Calculations on green phase BaSm2CuO5 (on the r2SCAN+D4 structure) with HSE06 (remark: on the structure from r²SCAN+D4, of the electrons alone, at long wavelengths) yield a refractive index of 2.08 and a birefringence Δn of 0.0647.
Calculations on pyrochlore Sn2Ta2O7 with HSE06+D3 yield an a of 10.555 Å. When it is measured, a = 10.47 Å (diffraction).
Calculations on rock salt LiCl in Fm-3m, #225 with r²SCAN yield a longitudinal acoustic velocity (vL) of 5.70 km/s, a transverse speed of sound of 3.39 km/s and a ΘD of 436 K. As measured, LiCl (Fm-3m) has a longitudinal speed of sound of 5.26 km/s (NaCl structure, polycrystal, derived from elastic constants and density, VRH average), a transverse speed of sound of 3.108 km/s (rock salt, 300 K, Hill average of single-crystal constants, ultrasonic pulse) and a Debye temperature of 422 K (calorimetric, low-temperature limit).
Calculations on Cr5B3 in I4/mcm, #140 with rev-vdW-DF2 yield a cell volume per atom of 9.1 Å3/atom. In experiments on Cr5B3 (I4/mcm), the volume is 9.91 Å³/atom (diffraction).
With HSE06, corrected for spin-orbit coupling, we obtain for Ba2HgS5 in Pnma a heat of formation of -1.30 eV atom⁻¹.
Calculations on Dy3Ga5O12 garnet with HSE06 yield an a of 12.272 Å. In experiments on it, a = 12.307 Å (garnet, 298 K).
With BLYP, we obtain for K2Cd(CN)4 in Fd-3m an elastic constant C33 of 19.2 GPa, an elastic constant C44 of 3.3 GPa and an elastic constant C66 of 3.3 GPa.
Calculations on Sr2Bi2O5 in Pnma, #62 (on the r2SCAN structure) with HISS yield a calculated E_gap of 3.57 eV.
With HSEsol, we obtain for WOCl4 in I4, #79 a highest zone-center phonon frequency with LO-TO splitting of 958 cm^-1.
Calculations on CaB6 in Pm-3m, #221 with LAK yield an elastic constant C33 of 459 GPa, an elastic constant C44 of 45.0 GPa and an elastic constant C66 of 45.0 GPa.
Calculations on rhombohedral LiNbO3 in R3c, #161 with BEEF-vdW yield a cell volume per atom of 10.9 Å3/atom. In experiments on it, the volume is 10.62 Å³/atom (diffraction).
With LAK, we obtain for wurtz-stannite AgCd2GaS4 (on the r2SCAN structure) a calculated smallest direct gap of 1.96 eV. When AgCd2GaS4 (Pmn21) is measured, the optical gap is 2.15 eV (orthorhombic, 300 K).
With PBE+D3, we obtain for NaV2O5 in Pmmn (remark: in its own antiferromagnetic order) a net spin moment of 0.00 μB/atom.
With HSEsol, we obtain for Cs2Hg3S4 in Ibam, #72 a calculated smallest direct gap of 2.78 eV. In experiments on Cs2Hg3S4 (Ibam), the optical gap is 2.8 eV (roughly, at an unstated temperature).
Calculations on chalcopyrite ZnSiP2 with LDA yield an ε∞ of 10.9. Experiment gives ZnSiP2 (I-42d) an electronic permittivity of 9.68 (along c, 300 K, infrared reflectivity).
With r²SCANh, we obtain for diamond cubic Si in Fd-3m, #227 a highest zone-center phonon frequency with LO-TO splitting of 526 cm^-1. In the lab, it shows a zone-centre LO phonon of 525.6 cm⁻¹.
With B3LYP, we obtain for scheelite-type KIO4 a heat of formation of -0.62 eV atom⁻¹. Measurements on KIO4 (I41/a) find a formation enthalpy of -467.2 kJ/mol (298 K).
With revPBE+D3, we obtain for L12 YPd3 in Pm-3m a cell volume per atom of 16.5 Å3/atom. In the lab, YPd3 (Pm-3m) shows a volume of 16.74 Å³/atom (diffraction).
With MS2, we obtain for ZnTe in F-43m, #216 a calculated E_gap of 1.60 eV. Experiment gives it a band gap of 2.39 eV (2 K).
With AM05, we obtain for β-pyrochlore CsOs2O6 a cell volume per atom of 14.5 Å3/atom.
Calculations on orthorhombic CoP with HSE06 yield a μ_spin(Co) of 0.41 Bohr magnetons.
With GGA-PBEsol, we obtain for A15 Ti3Au a heat of formation of -0.41 eV atom⁻¹.
With AM05, we obtain for cubic NaClO3 a polycrystalline shear modulus G of 12.1 GPa, an effective isotropic Young modulus Y of 30.3 GPa, an isotropic Poisson's ratio of 0.256, an elastic constant C11 of 39.8 GPa, an elastic constant C12 of 11.2 GPa and an elastic constant C13 of 11.2 GPa. Experiment gives it a shear modulus of 13.56 GPa (cubic, 298 K, Hill average of single-crystal constants, resonance), a Poisson's ratio of 0.271 (cubic, 298 K, Hill average of single-crystal constants, ultrasonic pulse), a C11 of 49.2 GPa (cubic, single crystal, 298 K) and a C12 of 13.9 GPa (at 298 K, by ultrasonic pulse superposition, on a single crystal).
Calculations on rhombohedral SbI3 in R-3, #148 with LDA yield a heat of formation of -0.32 eV atom⁻¹. Experimentally, SbI3 (R-3) has a formation enthalpy of -100.42 kJ/mol (298 K).
With r²SCAN+rVV10, we obtain for K2Mn(SO4)2·2H2O in P-1, #2 (remark: in its own antiferromagnetic order) a net spin moment of 0.00 μB/atom.
With rev-vdW-DF2, we obtain for β-Na2S2 an a of 4.462 Å and a lattice parameter c of 10.181 Å. Experimentally, it has a = 4.494, c = 10.228 Å (β, Li2O2 type, X-ray diffraction).
With rVV10, we obtain for Sr(NO3)2 in Pa-3, #205 a heat of formation of -1.20 eV atom⁻¹. Experiment gives Sr(NO3)2 (Pa-3) a formation enthalpy of -978.2 kJ/mol (298 K).
With r²SCAN, we obtain for SrAuSi3 in I4mm, #107 a longitudinal acoustic velocity (vL) of 4.90 km/s, a transverse speed of sound of 2.71 km/s and a ΘD of 333 K. In experiments on SrAuSi3 (I4mm), the Debye temperature is 410 K (polycrystal, calorimetric, low-temperature specific heat).
Calculations on KCu3S2 in C2/m, #12 with r²SCANh yield a cell volume per atom of 17.9 Å3/atom. In experiments on it, the volume is 18.23 Å³/atom (diffraction).
Calculations on Cs2SO4 in Pnma, #62 with revPBE yield an a of 8.979 Å, a b-axis length of 6.414 Å and a lattice parameter c of 11.485 Å. Experimentally, it has a = 6.26 Å (oP28, on the paper's own axes).
Calculations on orthorhombic CaCl2 in Pnnm, #58 with GGA-PBE yield a heat of formation of -2.45 eV atom⁻¹. In experiments on it, the formation enthalpy is -795 kJ/mol, or -2.7464 eV/atom (hydrophilite, 298 K).
With revPBE, we obtain for hauerite (MnS2) a heat of formation of -0.32 eV atom⁻¹. In experiments on MnS2 (Pa-3), the formation enthalpy is -223.8 kJ/mol, or -0.7732 eV/atom (hauerite, 298 K).